Computed values

TaNb3N4 (Pmm2), -0.5% biaxial strain in the (001) plane
functional: GGA-PBEsol
density of electronic states g(E) within roughly 0.2 eV on either side of the Fermi level: 0.193 states/eV per atom
ΔE vs. the undeformed cell: 1.209 meV atom⁻¹
average in-plane normal stress (+ tensile, − compressive): -3.568 GPa

InPtZn (#74)
functional: r²SCAN
density of electronic states g(E) within roughly 0.2 eV on either side of the Fermi level: 0.288 states/eV per atom

FeCo (#221), lattice parameters set to TiCo values
functional: r²SCAN
remark: doubtful
density of electronic states g(E) within roughly 0.2 eV on either side of the Fermi level: 0.257 states/eV per atom
⟨vF⟩: 7.216 10⁵ m/s
spin polarisation in the vicinity of the Fermi level: 16.93 %

NbWSSe3 (P3m1), +2% biaxial strain in the (0001) plane
functional: GGA-PBE
density of electronic states g(E) within roughly 0.2 eV on either side of the Fermi level: 0.504 states/eV per atom

TiCo2Bi (#225)
functional: r²SCAN
density of electronic states g(E) within roughly 0.2 eV on either side of the Fermi level: 0.396 states/eV per atom
⟨vF⟩: 3.343 10⁵ m/s
spin polarisation in the vicinity of the Fermi level: 49.51 %
largest atomic spin magnetic moment: 1.410 μ_B

CrZrHfN3 (I4mm)
functional: GGA-PBEsol
density of electronic states g(E) within roughly 0.2 eV on either side of the Fermi level: 0.352 states/eV per atom
spin polarisation in the vicinity of the Fermi level: 5.77 %
largest atomic spin magnetic moment: 2.534 μ_B

CuTi (Pm-3m), on the lattice of CuZr
functional: r²SCAN
remark: doubtful
density of electronic states g(E) within roughly 0.2 eV on either side of the Fermi level: 0.662 states/eV per atom
spin polarisation in the vicinity of the Fermi level: -4.81 %

Cd5Al3 (#38)
functional: GGA-PBEsol
density of electronic states g(E) within roughly 0.2 eV on either side of the Fermi level: 0.366 states/eV per atom

Si4C3Ge (#38), uniaxially strained by +2% along [001], zero transverse strain
functional: r2SCAN+D3(BJ)
density of electronic states g(E) within roughly 0.2 eV on either side of the Fermi level: 0.096 states/eV per atom

HfNbCN (#160), lattice parameters set to HfWCN values
functional: r²SCAN
density of electronic states g(E) within roughly 0.2 eV on either side of the Fermi level: 0.311 states/eV per atom
⟨vF⟩: 7.057 10⁵ m/s

LaNi2As2 (P4/nmm), -3.6% biaxial strain in the (001) plane, other dimensions held
functional: GGA-PBE
density of electronic states g(E) within roughly 0.2 eV on either side of the Fermi level: 0.442 states/eV per atom
average in-plane normal stress (+ tensile, − compressive): -10.92 GPa

CoPd (#166)
functional: GGA-PBE
density of electronic states g(E) within roughly 0.2 eV on either side of the Fermi level: 1.178 states/eV per atom
⟨vF⟩: 3.360 10⁵ m/s
spin polarisation in the vicinity of the Fermi level: -76.05 %
largest atomic spin magnetic moment: 1.933 μ_B
lab value: CoPd (alloy, Fm-3m): ordered moment 2 μB (for Co, neutron diffuse scattering)

ordered TiSe0.5S0.5 (#25)
functional: GGA-PBEsol
remark: doubtful
density of electronic states g(E) within roughly 0.2 eV on either side of the Fermi level: 0.197 states/eV per atom

MnFe3Pt2Pd2 (Pmmm)
functional: GGA-PBEsol
density of electronic states g(E) within roughly 0.2 eV on either side of the Fermi level: 1.130 states/eV per atom
spin polarisation in the vicinity of the Fermi level: -39.30 %
largest atomic spin magnetic moment: 3.123 μ_B

TaSnS4 (#187)
functional: LDA
density of electronic states g(E) within roughly 0.2 eV on either side of the Fermi level: 0.525 states/eV per atom

CuBiSe2 (#160)
functional: AM05
density of electronic states g(E) within roughly 0.2 eV on either side of the Fermi level: 0.311 states/eV per atom
⟨vF⟩: 3.281 10⁵ m/s